First-principles data

compound & space group & experiment & method & average volume per atom [Å3/atom] \\
\hline
chalcopyrite ZnGeAs$_{2}$ & - & volume 22.40 Å³/atom (diffraction) & r²SCAN & 22 \\
gallium aluminum selenide (GaAlSe$_{3}$) & C2/m & - & GGA-PBEsol & 22 \\